At the r2SCAN+rVV10 level, Ga2MgGeN4 (I-42m, tetragonal) shows a calculated smallest direct gap of 2.621 eV.
According to r²SCAN, ZnCdCu4O6 (Pmm2) has a min. optical phonon freq. at Γ (imag. as negative) of 67.90 cm^-1.
At the rigid-ion Morse (force field) level, karrooite (MgTi2O5) (Cmcm) shows a cell volume per atom of 11.7 Å3/atom. Measurements on MgTi2O5 (Cmcm) find a volume of 11.37 Å³/atom (diffraction).
At the r²SCAN level, InGaB3Sb5 (Cm) shows a near-Fermi-level density of states (DOS, window half-width ≈ 0.2 eV) of 0.036 states/eV per atom.
According to r²SCAN, W3Nb2Ta (Amm2, orthorhombic) has an electron-phonon coupling parameter of 0.339 and an electron mean free path at 300 K of 11.38 nm.
According to SevenNet-0 (machine-learned potential), La2Ag2Al (Immm) (remark: without LO-TO splitting) has a maximum zone-center phonon frequency (no LO-TO splitting) of 194 cm^-1.
According to r²SCAN, NiZrGe (P6_3mc, hexagonal) has a cell parameter a of 4.090 angstrom, a cell parameter along the c axis of 6.573 angstrom, a density ρ of 7.760 g/cm^3 and a mean nearest-neighbor separation of 2.501 angstrom.
At the r²SCAN level, CuLaY2 (P4mm, tetragonal) shows a near-Fermi-level density of states (DOS, window half-width ≈ 0.2 eV) of 1.452 states/eV per atom, an average Fermi velocity of 2.530 10⁵ m/s, a directionally averaged bare plasma frequency of 3.496 eV, an in-plane Drude plasma frequency of 3.945 eV, a c-axis unscreened plasma energy of 2.355 eV and an orientationally averaged ρλ figure of merit of 12.87 10⁻¹⁶ Ω m².
At the LDA level, MoAl (Pm-3m) shows a near-Fermi-level density of states (DOS, window half-width ≈ 0.2 eV) of 1.334 states/eV per atom and an average Fermi velocity of 4.490 10⁵ m/s.
According to rVV10, ZnCuCl3 (Cmc2_1, orthorhombic) has an electron effective mass of 0.33 mₑ.
At the BEEF-vdW level, Cu2STe (R3m) shows an enthalpy of formation of -0.10 eV per atom.
At the PBEsol level, ScNa2BO4 (I-4, tetragonal) shows an enthalpy of formation of -2.46 eV per atom.
At the r²SCAN level, ordered Cs1.5Rb0.5Se (P-4m2, tetragonal) (remark: without LO-TO splitting) shows a maximum zone-center phonon frequency (no LO-TO splitting) of 106 cm^-1.
At the r²SCAN level, Sc2Rh3In2 (R-3m) shows a cell parameter a of 4.513 angstrom, a cell parameter along the c axis of 21.72 angstrom, a density ρ of 8.166 g/cm^3 and a mean nearest-neighbor separation of 2.724 angstrom.
According to LDA, YScInGaN4 (Pm) has a mean electronic dielectric constant ε∞ of 7.093 and a static refractive index n(0) averaged over directions of 2.663.
According to r²SCAN, ordered In0.25Ga0.75As0.25Sb0.75 (Pm, monoclinic) has an enthalpy of formation of -0.24 eV per atom.
At the GFN1-xTB (tight binding) level, ordered InAs0.25P0.75 (Pm-3m, cubic) (+1% uniaxial strain along [110]) shows an elastic strain energy of 0.348 meV per atom and a tension-positive uniaxial stress of 0.654 GPa.
According to PBEsol, Mg4Cd2SOTe4 (C2, monoclinic) (remark: doubtful) has a static dielectric constant of 10.6.
According to r²SCAN, SnAl2Se (I-42d, tetragonal) (+2% biaxial strain in the (110) plane) has a cell parameter a of 5.996 angstrom, a cell parameter along the c axis of 12.33 angstrom, a density ρ of 3.771 g/cm^3, a mean nearest-neighbor separation of 2.593 angstrom, a distance from selenium to the closest atom in its first coordination shell of 2.578 angstrom and a longest Se–X distance (X = first-shell neighbor) of 2.613 angstrom.
At the HSE06 level, MoV2Te6 (C2/m, monoclinic) (remark: doubtful: it includes the strain energy of another functional's geometry) shows an enthalpy of formation of -0.36 eV per atom.
At the r²SCAN level, Ru3ScB2 (P6/mmm, hexagonal) (on the lattice of LuRu3B2) shows a ρλ along the c-axis of 8.508 10⁻¹⁶ Ω m².
At the PET-MAD-S 1.6 (machine-learned potential) level, InV2 (I4/mmm, tetragonal) (-2% biaxial strain in the (001) plane) shows a cell volume per atom of 15.5 Å3/atom.
At the LDA level, half-Heusler AlLiSi shows a cell volume per atom of 16.7 Å3/atom. In the lab, it shows a volume of 17.38 Å³/atom (diffraction).
According to r²SCAN, Sr2CN2F2 (P-3m1, trigonal) (+0.5% uniaxial strain along [1-100]) has a cell volume per atom of 16.8 Å3/atom.
According to PBEsol, Sc2SeS2 (Fdd2, orthorhombic) has a density ρ of 3.623 g/cm^3, a mean nearest-neighbor separation of 2.557 angstrom, a cell parameter a of 10.29 angstrom, a unit cell dimension b of 22.21 angstrom, a cell parameter along the c axis of 7.477 angstrom and an average bond length from S to its 4 closest atoms of 2.567 angstrom.
According to AM05, MgBaO2 (P4/nmm, tetragonal) (remark: doubtful: the cell is unstable against strain in DFT) has a C11 of 97.28 GPa, a C12 of 170.1 GPa, a C13 of 41.94 GPa, a C33 of 166.6 GPa and a C44 of 39.75 GPa.
According to PBEsol, Na2InGaS4 (I-42m) has an enthalpy of formation of -0.88 eV per atom.
According to PBEsol, AlScCO (P6_3mc, hexagonal) (+0.8% uniaxial strain along [1-100]) (remark: without LO-TO splitting) has a maximum zone-center phonon frequency (no LO-TO splitting) of 803 cm^-1.
According to LDA, BiScO4 (C2/c, monoclinic) has a mh* (harmonic average over directions) of 2.489 mₑ.
At the r²SCAN level, FeNiCu2 (P4mm) shows a cell parameter a of 2.524 angstrom, a cell parameter along the c axis of 7.128 angstrom, a density ρ of 8.839 g/cm^3 and a mean nearest-neighbor separation of 2.495 angstrom.
According to HSE06, Zn2Co2Ge (P-3m1, trigonal) has a cell volume per atom of 13.3 Å3/atom.
At the WC level, LaNiZn (P4/nmm) (on the lattice of LaNiAl) shows a near-Fermi-level density of states (DOS, window half-width ≈ 0.2 eV) of 1.065 states/eV per atom.